{"compound": "GeI4Li2", "space_group": "P-3m1", "method": "HSE06", "calculated band gap [eV]": 2.6}
{"compound": "IrPS", "space_group": "Pca21", "method": "HSE06", "calculated band gap [eV]": 2.6}
{"compound": "ordered W0.5Mo0.5S2", "space_group": "P-6m2", "method": "HSE06", "calculated band gap [eV]": 1.6, "experiment": "W0.5Mo0.5S2 (alloy, P63/mmc): band gap 1.4 eV (photoluminescence at ambient conditions)"}
{"compound": "PdGeS", "space_group": "Pca21", "method": "HSE06", "calculated band gap [eV]": 0.5}
{"compound": "Na2SeO4 (disodium selenate)", "space_group": "Fddd", "method": "r2SCAN", "calculated band gap [eV]": 4.4}
{"compound": "CsTlSeS2", "space_group": "Cc", "method": "DD-RSH-CAM with spin-orbit coupling", "calculated band gap [eV]": 2.6}
{"compound": "Rb2O2 (dirubidium peroxide)", "space_group": "Immm", "method": "HSE06", "calculated band gap [eV]": 3.5}
{"compound": "SbTeI (antimony telluride iodide)", "space_group": "C2/m", "method": "HSE06", "calculated band gap [eV]": 1.2, "experiment": "SbTeI (phase not stated): optical gap 1.28 eV (in the basal plane, light polarised E perpendicular to c)"}
{"compound": "CsPO3 (caesium metaphosphate)", "space_group": "P21/c", "method": "HSE06", "calculated band gap [eV]": 7.0}
{"compound": "AlInS3", "space_group": "Cmc21", "method": "HSE06", "calculated band gap [eV]": 3.0}
{"compound": "ClH2NZn", "space_group": "I212121", "method": "G0W0 with spin-orbit coupling", "calculated band gap [eV]": 6.6}
{"compound": "Cs2SiTe4Zn", "space_group": "P2/c", "method": "r2SCAN+rVV10", "calculated band gap [eV]": 1.6}
{"compound": "As4InLiSi2", "space_group": "I-4", "method": "r2SCANh", "calculated band gap [eV]": 1.8}
{"compound": "hexagonal Y2O2S", "space_group": "P-3m1", "system": "start: r²SCAN", "method": "GW (G0W0@r2SCAN)", "calculated band gap [eV]": 4.8, "experiment": "band gap 4.7 eV"}
{"compound": "Bi3F16Li2Tl", "space_group": "P-4", "method": "r2SCAN", "calculated band gap [eV]": 2.0}
{"compound": "Sr2PbO4 (strontium orthoplumbate)", "space_group": "Pbam", "method": "HSE06", "calculated band gap [eV]": 2.8, "experiment": "band gap 1.75 eV (orthorhombic Pbam, powder, 300 K, UV-Vis diffuse reflectance)"}